Simulation summary

rhombohedral In2Ga2AlAs5 [R3m, rhombohedral] by DFT (LDA) → ΔHf -0.29 eV per atom
tetragonal SrTiO3, ε = +2% along [100], all other strain components zero by rigid-ion Morse (force field) (remark: doubtful) → strain energy Es 4.563 meV/atom, uniaxial tensile stress (negative in compression) 5.916 GPa
trigonal Sn3S2Se4 [P3m1, trigonal], under uniaxial strain of -0.5% in the [0001] direction by optB88-vdW → calculated direct gap Eg,dir 0.938 eV
hexagonal Sn2PbSi [P-6m2, hexagonal], under uniaxial strain of -3% in the [0001] direction by HSEsol → strain energy Es 8.794 meV/atom, uniaxial tensile stress (negative in compression) -3.025 GPa
cubic MgAl [Pm-3m, cubic] by DFT-r2SCAN → volume per atom 18.9 Å^3/atom
triclinic Mg2Cd2Se3S [P1, triclinic] by PBEsol+D3(BJ) (remark: doubtful: it includes the strain energy of another functional's geometry) → ΔH_mix relative to MgCdSe2 (Pc) and MgCdS2 (Pc) -9.071 meV/atom
double perovskite Cs2NaScBr6 [Fm-3m] by r2SCAN+D3(BJ)-ATM → volume per atom 33.5 Å^3/atom
tetragonal CrSn2 [I4/mmm, tetragonal] by LAK → volume per atom 19.3 Å^3/atom [measured: CrSn2 (Fddd): volume 19.68 Å³/atom (diffraction)]
rhombohedral CaS2O6 [R3, rhombohedral] by HSE06+D3(BJ) → calculated energy gap 7.23 eV
tetragonal Ga2ZnGeN4 [I-4, tetragonal] by r2SCAN+D3(BJ)-ATM → calculated direct gap Eg,dir 2.003 eV [measured: Ga2ZnGeN4 (alloy, P63mc): band gap 3.02 eV]
Si4C3Ge [I-42m], at 5 GPa by DFT-r2SCAN → lowest optical phonon frequency at Γ (imaginary shown as negative) 225.5 cm⁻¹
rhombohedral MgHgZn3S5 [R3m, rhombohedral] by SG4 → volume per atom 21.0 Å^3/atom
monoclinic Ag2HgGeS3Te [Cm, monoclinic] by evGW0@r2SCAN (remark: doubtful) → calculated energy gap 0.71 eV
tetragonal TaSn [I4/mmm, tetragonal], in the VSn lattice by SG4 → calculated energy gap 0.00 eV
B4P2AsSb [Amm2], at 5 GPa by DFT-r2SCAN → calculated energy gap 0.73 eV
Zr4Au3In [P4/mmm] by BEEF-vdW → volume per atom 20.6 Å^3/atom
tetragonal InGa3Sb4 [I-42m, tetragonal] by DFT-r2SCAN → volume per atom 30.3 Å^3/atom
rhombohedral Ba2OsBiO6 [R-3, rhombohedral], under uniaxial strain of +0.75% in the [1-100] direction by MACE-MPA-0 (machine-learned potential) (remark: not the ground state; without LO-TO splitting) → top zone-centre optical mode 662 cm⁻¹
hexagonal Sc3Rh2In3 [P-62m, hexagonal] by DFT-HSE06 (remark: doubtful: it includes the strain energy of another functional's geometry) → ΔHf -0.83 eV per atom
Nb4CN [I-4m2] by DFT-PBEsol (remark: doubtful) → phonon contribution to the basal-plane electrical resistivity at 300 K 77.57 μΩ cm, phonon contribution to the c-axis resistivity at 300 K 198.7 μΩ cm, electron-phonon interaction constant lambda 0.991, electron mean free path at 300 K 1.345 nm
Zr2AgIn [Cmmm] by r2SCAN+rVV10 → density of electronic states g(E) within roughly 0.4 eV on either side of the Fermi level 0.744 states/eV per atom
orthorhombic In5P4Sb [Imm2, orthorhombic], (100)-plane biaxial strain: -3.6%, cell clamped out of plane by DFT-r2SCAN → strain energy Es 35.52 meV/atom, average of the two in-plane principal stresses (tension taken as positive) -6.201 GPa
tetragonal AgNaCdSiS4 [I-4, tetragonal], in the AgCuCdSiS4 lattice by MACE-MPA-0 (machine-learned potential) (remark: without LO-TO splitting) → top zone-centre optical mode 524 cm⁻¹
trigonal TaNbSi2C4 [P3m1, trigonal], biaxial ε∥ = -4.5%, (10-10) plane by PET-OMat-S (machine-learned potential) (remark: without LO-TO splitting) → top zone-centre optical mode 796 cm⁻¹